First-principles data

wurtzite GaN co-doped with Zn (16.7% of cation sites) and Zr (16.7% of cation sites), (0001) film, 0% biaxial strain, one Ga32Zn8Zr8N48 SQS | r2SCAN+rVV10 (remark: not checked against measurements) | lattice parameter a: 3.267 Å | c: 5.213 Å
anatase-phase TiO2 in which 1 Mg and 2 Sb replace Ti atoms in a cell of 8 formula units, lowest-energy config. found, stress σ = 0, s.g. P2, ideal anatase axes a ≤ b | DFT (PBEsol) (remark: not checked against measurements) | lattice parameter a: 3.823 Å | lattice constant b: 3.823 Å | lattice constant c: 9.816 Å | volume per formula unit: 35.87 Å³ | maximum deviation from 90° of the angles between lattice vectors: 0.1 degrees
gadolinium- and gallium-doped Pca2_1 Hf0.5Zr0.5O2 with the two dopants on 3.12% and 3.12% of the cation sites respectively and 1.56% of the O sites vacant for charge compensation, fully relaxed Hf15Zr15GdGaO63 supercell, one special quasi-random structure | HSE06 hybrid DFT (remark: not checked against measurements) | lattice parameter a: 5.256 Å | b: 5.055 Å | c: 5.087 Å
w-AlN:Lu with Lu at 16.7% of cation sites, fully relaxed Al40Lu8N48 supercell, one special quasi-random structure | r2SCAN+rVV10 (remark: not checked against measurements) | lattice parameter a: 3.207 Å | c: 5.047 Å
Hf-substituted anatase TiO2 (6 Hf on Ti sites per 8 formula units), single SQS, zero stress, space group C2/m, ideal anatase axes with a ≤ b | DFT-LDA (remark: not checked against measurements) | lattice parameter a: 3.901 Å | lattice constant b: 3.902 Å | lattice constant c: 10.250 Å | volume per formula unit: 39.00 Å³ | maximum deviation from 90° of the angles between lattice vectors: 0.2 degrees
(Ca, Ta)-codoped AlN in the rocksalt structure (8.33% and 4.17% of cation sites, respectively), fully relaxed Al42Ca4Ta2N48 supercell, one special quasi-random structure | DFT-LDA (remark: not checked against measurements) | lattice parameter a: 4.110 Å
ZrO2 (polar orthorhombic, No. 29) doped with Al and Nb on 12.5% and 12.5% of the cation sites respectively, fully relaxed Zr24Al4Nb4O64 supercell, one special quasi-random structure | DFT (PBEsol) (remark: not checked against measurements) | lattice parameter a: 5.288 Å | b: 4.970 Å | c: 5.030 Å
TaRuP [Pnma, No. 62], lattice parameters b < a < c | r2SCAN meta-GGA | lattice parameter a: 6.300 Å | lattice constant b: 3.712 Å | lattice constant c: 7.163 Å
Lu2Ni3Si5 [Ibam, No. 72], c < a < b setting | r2SCAN meta-GGA | lattice parameter a: 9.514 Å | lattice constant b: 10.860 Å | lattice constant c: 5.557 Å [experiment: a = 9.604, b = 11.014, c = 5.512 Å (powder, X-ray diffraction, on the paper's own axes)]
rutile-phase TiO2 containing 1 La and 1 Ta in place of Ti atoms per 16 formula units, space group P1, lowest-energy configuration sampled, fully relaxed at zero pressure, a ≤ b in the parent rutile frame | DFT-LDA (remark: not checked against measurements; the rutile cell is partly reconstructed; the rutile cell can't hold a distortion that may lower it) | lattice parameter a: 4.591 Å | lattice constant b: 4.606 Å | lattice constant c: 2.990 Å | volume per formula unit: 31.61 Å³ | maximum deviation from 90° of the angles between lattice vectors: 0.9 degrees
wurtzite AlN co-doped with Li (12.5% of cation sites) and P (12.5% of cation sites), fully relaxed Al36Li6P6N48 supercell, one special quasi-random structure | r2SCAN+rVV10 (remark: not checked against measurements) | lattice parameter a: 3.093 Å | c: 4.943 Å
TiC [Fm-3m, No. 225] | r2SCAN meta-GGA | lattice parameter a: 4.333 Å [experiment: a = 4.33 Å (NaCl type, powder, ball-milled 5 h, nominal composition Ti55C45, XRD)]
wurtzite GaN co-doped with Zn (4.17% of cation sites) and Sn (4.17% of cation sites), fully relaxed Ga44Zn2Sn2N48 supercell, one special quasi-random structure | HSE06 hybrid DFT (remark: not checked against measurements) | lattice parameter a: 3.201 Å | c: 5.201 Å
(Zn, Ti)-codoped AlN in the rocksalt structure (8.33% and 8.33% of cation sites, respectively), fully relaxed Al40Zn4Ti4N48 supercell, one special quasi-random structure | DFT-LDA (remark: not checked against measurements) | lattice parameter a: 4.053 Å
Al0.67Sc0.33N, layered hexagonal, buckling suppressed by constraint, B dopant on 8.33% of cation sites, in-plane lattice fixed to that of wurtzite (0001) at +2% biaxial strain, one Al28Sc16B4N48 special quasirandom structure | DFT-LDA (remark: not checked against measurements) | lattice parameter a: 3.294 Å | c: 4.406 Å
tetragonal LaC2 | DFT (PBEsol) | lattice parameter a: 3.892 Å | lattice constant c: 6.530 Å [experiment: a = 3.92, c = 6.56 Å (CaC2 type, tetragonal)]
layered hexagonal (held flat) GaN with Zr on 12.5% of the cation sites and compensating vacancies on 4.17% of the cation sites, stress-free, one quasi-random Ga40Zr6N48 cell | DFT (PBEsol) (remark: not checked against measurements) | lattice parameter a: 3.361 Å | c: 4.707 Å
YMgAl [P-62m] | r2SCAN meta-GGA | lattice parameter a: 7.367 Å | lattice constant c: 4.543 Å
Al0.67Sc0.33N, layered hexagonal, buckling suppressed by constraint, Lu dopant on 16.7% of cation sites, fully relaxed Al24Sc16Lu8N48 supercell, one special quasi-random structure | r2SCAN+rVV10 (remark: not checked against measurements) | lattice parameter a: 3.520 Å | c: 4.430 Å
polar orthorhombic (Pca21) ZrO2 with Y on 6.25% of the cation sites and Nb on 6.25% of the cation sites, stress-free, one quasi-random Zr28Y2Nb2O64 cell | r2SCAN+rVV10 (remark: not checked against measurements) | lattice parameter a: 5.276 Å | b: 5.069 Å | c: 5.091 Å
polar Pca2₁ phase of ZrO2 with 9.38 cat.% Ba and compensating vacancies on 4.69% of O sites, fully relaxed Zr29Ba3O61 supercell, one special quasi-random structure | DFT (PBEsol) (remark: not checked against measurements; the polar phase is strongly distorted) | lattice parameter a: 5.275 Å | b: 5.114 Å | c: 5.170 Å
Zr5Sn3Si [P63/mcm, No. 193] | r2SCAN meta-GGA | lattice parameter a: 8.679 Å | lattice constant c: 5.875 Å
Be/O co-substituted zinc-blende AlN with cation-site Be and anion-site O fractions of 2.08% and 2.08% respectively, fully relaxed Al47BeN47O supercell, one special quasi-random structure | r2SCAN meta-GGA (remark: not checked against measurements) | lattice parameter a: 4.364 Å
(Ca, Ti)-codoped GaN in the rocksalt structure (8.33% and 8.33% of cation sites, respectively), fully relaxed Ga40Ca4Ti4N48 supercell, one special quasi-random structure | DFT-LDA (remark: not checked against measurements) | lattice parameter a: 4.245 Å
polar orthorhombic ZrO2 with Ce substituting for 12.5% of the cations, (001) film, 0% biaxial strain, one Zr28Ce4O64 SQS | DFT-LDA (remark: not checked against measurements) | lattice parameter a: 5.243 Å | b: 5.068 Å | c: 5.092 Å
rutile TiO2/SnO2 (110) superlattice, 2/1 cation-plane stacking, stress-free, P2/m symmetry, parent rutile axes (a ≤ b) | DFT (PBEsol) (remark: not checked against measurements; the rutile cell can't hold a distortion that may lower it) | lattice parameter a: 4.677 Å | lattice constant b: 4.687 Å | lattice constant c: 3.034 Å | volume per formula unit: 33.25 Å³ | maximum deviation from 90° of the angles between lattice vectors: 1.2 degrees
polar Pca2₁ phase of Hf0.5Zr0.5O2 with 6.25 cat.% La and compensating vacancies on 1.56% of O sites, (001) film, 0% biaxial strain, one Hf15Zr15La2O63 SQS | DFT (PBEsol) (remark: not checked against measurements) | lattice parameter a: 5.271 Å | b: 5.060 Å | c: 5.102 Å
w-ZnO:Ca with Ca at 8.33% of cation sites, (0001) film, +3% biaxial strain, one Zn44Ca4O48 SQS | r2SCAN+rVV10 (remark: not checked against measurements) | lattice parameter a: 3.369 Å | c: 5.004 Å
polar orthorhombic HfO2 with Ce substituting for 12.5% of the cations, (001) film, 0% biaxial strain, one Hf28Ce4O64 SQS | r2SCAN+rVV10 (remark: not checked against measurements) | lattice parameter a: 5.272 Å | b: 5.073 Å | c: 5.105 Å
sphalerite-type GaN with Mg and Ti occupying 25% and 25% of the cation sublattice, respectively, fully relaxed Ga24Mg12Ti12N48 supercell, one special quasi-random structure | DFT-LDA (remark: not checked against measurements) | lattice parameter a: 4.526 Å
AlN, layered hexagonal, buckling suppressed by constraint, La dopant on 4.17% of cation sites, fully relaxed Al46La2N48 supercell, one special quasi-random structure | r2SCAN meta-GGA (remark: not checked against measurements) | lattice parameter a: 3.329 Å | c: 4.254 Å
random zinc-blende GaAs0.5P0.5 alloy | r2SCAN meta-GGA | lattice parameter a: 5.559 Å | ⟨d(As-Ga)⟩: 2.441 Å | ⟨d(Ga-P)⟩: 2.374 Å